First-principles data

Compound, Symmetry, Case, Theory, Remark, Highest phonon wavenumber at q = 0 (without LO–TO splitting) [cm⁻¹], measured
tetragonal Ba2AlTaO6, "P4/mmm, No. 123", -, SevenNet-l3i5+D3(BJ) (machine-learned potential), without LO-TO splitting, 687, -
ScAlN2, P3m1, +1.5% biaxial strain in the (0001) plane, DFT-PBE, without LO-TO splitting, 640, -
orthorhombic Cd4S3Se, "Pmm2, No. 25", -0.8% biaxial strain parallel to (001), MACE-MPA-0 (machine-learned potential), without LO-TO splitting, 265, -
A15 Ti3Ir, "Pm-3n, No. 223", -2.4% uniaxial deformation along [111], PET-MAD-S 1.6 (machine-learned potential), without LO-TO splitting, 317, -
monoclinic Ga2AlInSe6, "Cm, No. 8", -, SevenNet-l3i5 (machine-learned potential), without LO-TO splitting, 396, -
ZnSiN2, R-3m, "-3% biaxial strain in the (0001) plane, other dimensions held", DFT-PBE, without LO-TO splitting, 759, -
hexagonal K3Br2I, "P-6m2, No. 187", constrained to the Tl3Br2I lattice, DFT-PBEsol, without LO-TO splitting, 157, -
greenockite (CdS), -, -0.75% biaxial strain parallel to (0001), DFT-PBE, without LO-TO splitting, 283, "CdS (F-43m): highest zone-centre phonon 246 cm⁻¹ (film, 4.1 nm, 100 K, in situ resonant Raman)"
trigonal ZrTa2N3, "P-3m1, No. 164", -, PET-OMAD-S (machine-learned potential), without LO-TO splitting, 593, -
rhombohedral Ga2PAs, "R3m, No. 160", constrained to the In2PAs lattice, PET-OMat-S (machine-learned potential), without LO-TO splitting, 254, -
Mn3Ag2Zn5, P4/mmm, -, MACE-MPA-0 (machine-learned potential), without LO-TO splitting, 230, -
trigonal YIn2N3, "P-3m1, No. 164", -, revPBE, without LO-TO splitting, 536, -
tetragonal LaPd2Ge2, "I4/mmm, No. 139", -, DFT-PBE, without LO-TO splitting, 215, -
2H-WSe2, -, -1.2% biaxial strain parallel to (0001), r2SCAN+D3(BJ)-ATM, without LO-TO splitting, 313, unstrained WSe2 (P63/mmc): highest zone-centre phonon 310 cm⁻¹ (resonant Raman scattering)
cubic NbC, -, -, DFT-PBE, without LO-TO splitting, 517, "zone-centre TO phonon 17 THz, or 567 cm⁻¹ (zone-centre optical mode, TO and LO not distinguished)"
rhombohedral GaZnInO4, "R3m, No. 160", constrained to the GaCdInO4 lattice, DFT (r2SCAN), without LO-TO splitting, 553, -
trigonal RbAu3Se2, "P-3m1, No. 164", +2.4% biaxial strain parallel to (0001), DFT-PBEsol, without LO-TO splitting, 245, -
monoclinic Y2TaNbO8, "C2, No. 5", -, MACE-MPA-0 (machine-learned potential), without LO-TO splitting, 774, -
monoclinic Sc2YAlN4, "Cm, No. 8", -, DFT-PBEsol, without LO-TO splitting, 643, -
L12 TiZn3, Pm-3m, -, DFT-PBE, without LO-TO splitting, 249, -
cubic IrCu, "Pm-3m, No. 221", -, SevenNet-l3i5 (machine-learned potential), without LO-TO splitting, 200, -
L12 Ag3In, -, +3% uniaxial deformation along [001], MACE-MPA-0 (machine-learned potential), without LO-TO splitting, 132, -
hexagonal WS2, "P63/mmc, No. 194", "uniaxial strain ∥ [11-20]: +2%, transverse dimensions constant", PBE+D3(BJ), without LO-TO splitting, 433, "WS2 (P63/mmc): highest zone-centre phonon 438 cm⁻¹ (at 300 K, by infrared reflectance, on a pressed pellet)"
tetragonal CdO, "P42/mnm, No. 136", -, DFT-PBEsol, without LO-TO splitting, 489, "CdO (rocksalt, Fm-3m): highest zone-centre phonon 262 cm⁻¹ (infrared measurements)"
cubic Si3Ge5, "P-43m, No. 215", +1% biaxial strain parallel to (001), CHGNet 0.3.0 (machine-learned potential), without LO-TO splitting, 234, -
antifluorite Mg2Pb, -, +3% uniaxial deformation along [001], PW91, without LO-TO splitting, 196, -
B2 CoAl, "Pm-3m, No. 221", +2% biaxial strain parallel to (001), DFT-PBEsol, without LO-TO splitting, 326, -
Ir2CoPtAl4, Cmmm, -, MACE-MPA-0 (machine-learned potential), without LO-TO splitting, 378, -
orthorhombic Sn2SSe, "Pmn21, No. 31", under 2 GPa pressure, rVV10, without LO-TO splitting, 243, -
hcp Cd, -, -1.5% biaxial strain parallel to (10-10), CHGNet 0.3.0 (machine-learned potential), without LO-TO splitting, 48, -
orthorhombic Ru3Ag, "Cmmm, No. 65", -, DFT-PBEsol, without LO-TO splitting, 253, -
tetragonal AuZn2, "I4/mmm, No. 139", +0.75% uniaxial deformation along [110], vdW-DF-cx, without LO-TO splitting, 221, -